Within DFT-HSE06, AlSiO₃ [P-31m] is found to have a lattice constant a of 4.708 Å, a lattice constant c of 5.590 Å, a density of 3.190 g/cm³, a mean distance to the nearest neighbour of 1.706 Å and a mean distance from O to its nearest neighbour of 1.659 Å.

In(Ag) in Mg₁₃Ag₂ [P-1] (1 out of 6) was studied in DFT-r2SCAN (remark: doubtful: the k-mesh, or the interpolation on it, may be too coarse), where its lattice constant a equals 5.772 Å, its lattice constant b equals 7.691 Å and its lattice constant c equals 8.058 Å.

Ag substituting for Hg in Cu2HgSnS4 [I-42m] (1 in 4) was studied in DFT-r2SCAN, where its lattice constant a equals 5.562 Å, its lattice constant c equals 10.95 Å, its mean distance from the doped site to its 4 nearest neighbours equals 2.518 Å and its change in volume per atom equals -0.836 %.

Hf(In) in TlSe-type In₀.₅Ga₀.₅Te (1 out of 8) was studied in DFT-r2SCAN, where its lattice constant a equals 8.261 Å and its lattice constant c equals 6.900 Å.

Ag substituting for Cd in Cu2CdGeS3Se [Cm] (1 in 4) was studied in DFT-r2SCAN, where its lattice constant a equals 7.871 Å, its lattice constant b equals 7.863 Å, its lattice constant c equals 6.559 Å, its mean distance from the doped site to its 4 nearest neighbours equals 2.545 Å and its change in volume per atom equals -0.525 %.

BaGe₂As₂ [P4₂mc] was studied in DFT-r2SCAN, where its lattice constant a equals 7.860 Å and its lattice constant c equals 8.707 Å. Measurements on it find a = 7.786, c = 8.664 Å (single crystal, X-ray diffraction).

Within DFT-r2SCAN, ScZn₂Ge [P4/mmm] is found to have a lattice constant a of 3.943 Å and a lattice constant c of 4.201 Å.

ordered GeS₀.₁₂₅Se₀.₈₇₅ [Cm] was studied in r2SCAN+rVV10, where its lattice constant a equals 9.042 Å, its lattice constant b equals 7.560 Å and its lattice constant c equals 10.91 Å.

Sb(S) (site 3 of 3) in Cu₂HgSiS₄ [Pmn2₁] (1 out of 16) was studied in DFT-HSE06, where its lattice constant a equals 7.748 Å, its lattice constant b equals 6.562 Å, its lattice constant c equals 6.320 Å, its mean distance from the doped site to its 4 nearest neighbours equals 2.589 Å and its change in volume per atom equals 2.734 %.

Au(Pd) in La₂Pd₂Pb [P4/mbm] (1 out of 12) was studied in DFT-r2SCAN, where its lattice constant a equals 8.066 Å, its lattice constant c equals 3.915 Å, its mean distance from the doped site to its 9 nearest neighbours equals 3.136 Å and its change in volume per atom equals 0.639 %.

Within DFT-r2SCAN, In(Pd) in pyrite-type PdF₂ (1 out of 8) is found to have a lattice constant a of 5.350 Å, a mean distance from the doped site to its 6 nearest neighbours of 2.094 Å and a change in volume per atom of 3.267 %.

Within DFT-r2SCAN, Zn substituting for Cu in Sc3Cu3SiGe2 [P31m] (1 in 9) is found to have a lattice constant a of 6.479 Å, a lattice constant c of 3.949 Å, a mean distance from the doped site to its 12 nearest neighbours of 2.827 Å and a change in volume per atom of 0.622 %.

Ni3Sn-type Ti₃In was studied in DFT-r2SCAN, where its lattice constant a equals 5.902 Å and its lattice constant c equals 4.775 Å. In experiments on Ti3In (P63/mmc), a = 5.89 Å (D0_19 (Ni3Sn type), 298 K, X-ray diffraction).

Within DFT-HSE06, CdZn₂Te₃ [Imm2] is found to have a lattice constant a of 4.432 Å, a lattice constant b of 13.32 Å, a lattice constant c of 6.298 Å, a density of 5.591 g/cm³, a mean distance to the nearest neighbour of 2.688 Å and a shortest distance between two atoms of 2.662 Å.

Within DFT-HSE06, Sr₂ScO₃Cl [P4/nmm] is found to have a lattice constant a of 4.086 Å, a lattice constant c of 14.18 Å, a density of 4.261 g/cm³, a mean distance to the nearest neighbour of 2.291 Å and a shortest distance between two atoms of 1.974 Å. As measured, it has a = 4.081, c = 14.111 Å (single crystal, X-ray diffraction).

Within DFT-PBEsol, Cu(Mn) in LiMnPO₄ [Cmcm] (1 out of 4) (remark: not the ground state) is found to have a lattice constant a of 5.591 Å, a lattice constant b of 8.201 Å, a lattice constant c of 6.203 Å, a mean distance from the doped site to its 6 nearest neighbours of 2.171 Å and a change in volume per atom of -1.790 %.